{"formula": "RbNa2Tl3Cl6", "sg": "C2/m", "xc": "r²SCAN+rVV10", "mean atomic volume [Å3/atom]": 29}
{"formula": "Gd4O4(BO3)Cl", "sg": "P21/c", "xc": "r²SCAN", "mean atomic volume [Å3/atom]": 15}
{"formula": "Cl11Nb3RbV", "sg": "Pnma", "xc": "r²SCAN+U", "mean atomic volume [Å3/atom]": 24, "measured": "volume 23.35 Å³/atom (293 K, diffraction)"}
{"formula": "C7H8KNO3", "sg": "P2_1/c", "xc": "r²SCAN+rVV10", "mean atomic volume [Å3/atom]": 10}
{"formula": "Ba2SrAg3", "sg": "P4/mmm", "xc": "r²SCAN", "mean atomic volume [Å3/atom]": 32}
{"formula": "Be2CsF5", "sg": "C2", "xc": "r²SCAN", "mean atomic volume [Å3/atom]": 16, "measured": "Be2CsF5 (P4132): volume 15.62 Å³/atom (diffraction)"}
{"formula": "BaCa2Si2Zn2", "sg": "R-3m", "xc": "r²SCAN", "mean atomic volume [Å3/atom]": 24}
{"formula": "Cu2Mg6Sr", "sg": "P4/mmm", "xc": "r²SCAN", "mean atomic volume [Å3/atom]": 22}
{"formula": "Cl8KNpTl2", "sg": "P2/m", "xc": "r²SCAN+rVV10", "mean atomic volume [Å3/atom]": 32}
{"formula": "GePdPt2", "sg": "C2/m", "xc": "r²SCAN", "mean atomic volume [Å3/atom]": 15}
{"formula": "Pt3Y2Zn", "sg": "Fmmm", "xc": "r²SCAN", "mean atomic volume [Å3/atom]": 20}
{"formula": "CNbV", "sg": "P3m1", "xc": "r²SCAN", "mean atomic volume [Å3/atom]": 12}